Calculated properties

Compound; Space group; System; observed; Method; Remark; Result
BMg₃N₃; P4/mmm; -; BMg3N3 (P63/mmc): volume = 12.46 Å³/atom (diffraction); PET-OMat-S (machine-learned potential); -; volume 10.9 Å³/atom
FTeY; Cmcm; -; -; PBEsol; -; "ρ 5.429 g/cm3; average nearest-neighbor distance 2.525 Å; unit-cell parameter a 5.997 Å; b-axis lattice constant 11.61 Å; lattice constant c 4.137 Å; ⟨d_NN⟩ (Te site, 5-fold coordination) 3.115 Å"
HgK₂Te; Fm3̄m; -; -; rMS-RPBEl; -; effective mass of electrons 0.38 m_0
LaRbS₂; P3̄m1; -; -; r²SCAN; -; "lowest optical-branch frequency at the BZ center (negative for an imaginary mode) 50.11 cm⁻¹; average lattice thermal conductivity at room temperature 2.979 W/mK; lattice contribution to the thermal conductivity normal to the c axis at room temperature 3.564 W/mK; lattice thermal conductivity parallel to c (300 K) 1.811 W/mK; mean κ_lat of the monoisotopic crystal at room temperature 2.994 W/mK"
BaO₃Y₂; C2/m; -; -; PBEsol+U; -; N(E) within ~0.4 eV of E_F 0.356 states/eV per atom
Hg₂Mg₄SeTe₅; P3m1; uniaxially strained by +0.8% along [112̄0]; -; r²SCAN; -; "strain energy per atom 0.241 meV atom⁻¹; σ (uniaxial, tension positive) 0.287 GPa"
monoclinic InNbO₄; -; -; -; r²SCAN; -; maximum phonon frequency at Γ (simulation cell) 807.1 cm⁻¹
CNNb₂Ta₂; Pm; cell parameters taken from Ta₂V₂CN; -; PBEsol; -; "λ_ep 0.350; electron MFP at room temperature 9.991 nm"
PbSn; R3̄m; -; -; r²SCAN; without LO-TO splitting; highest phonon wavenumber at q = 0 (without LO–TO splitting) 163 cm⁻¹
As₂LaRu₂; I4/mmm; -; -; WC; -; N(E) within ~0.2 eV of E_F 0.534 states/eV per atom
Hf₃S₄Se₂; Cm; -; -; HSE06; doubtful: it includes the strain energy of another functional's geometry; formation enthalpy -1.68 eV per atom
GaN₆Sc₅; Pmmm; -; -; HSE06; -; calculated minimum direct energy gap 1.340 eV
NbNi₂Si₃; P4̄m2; cell parameters taken from VNi₂Si₃; -; HSE06; -; N(E) within ~0.2 eV of E_F 0.295 states/eV per atom
ZrCo2P2; P-3m1; at 4.5 GPa; -; MACE-MPA-0 (machine-learned potential); without LO-TO splitting; highest phonon wavenumber at q = 0 (without LO–TO splitting) 396 cm⁻¹
Pd2Zn3; P-3m1; -; -; HSE06; without LO-TO splitting; highest phonon wavenumber at q = 0 (without LO–TO splitting) 213 cm⁻¹
ordered MoAs₀.₅P₀.₅; Pmn2₁; -; -; r2SCAN+SOC; -; N(E) within ~0.2 eV of E_F 0.485 states/eV per atom